Computed values

r2SCAN run on CaNb2O6 (P42/mnm) finished: volume per atom = 12.6 Å^3/atom [experiment: CaNb2O6 (Pbcn): volume = 12.41 Å³/atom (diffraction)]
r2SCAN run on bcc Ta finished: volume per atom = 18.1 Å^3/atom [experiment: volume = 18.06 Å³/atom (diffraction)]
PBEsol run on tetragonal ordered CsSnCl1.5I1.5 (P-4m2, no. 115) finished: volume per atom = 40.8 Å^3/atom
PBE run on cubic La2CoSnO6 (Fm-3m, no. 225), at 2.5 GPa finished: volume per atom = 12.5 Å^3/atom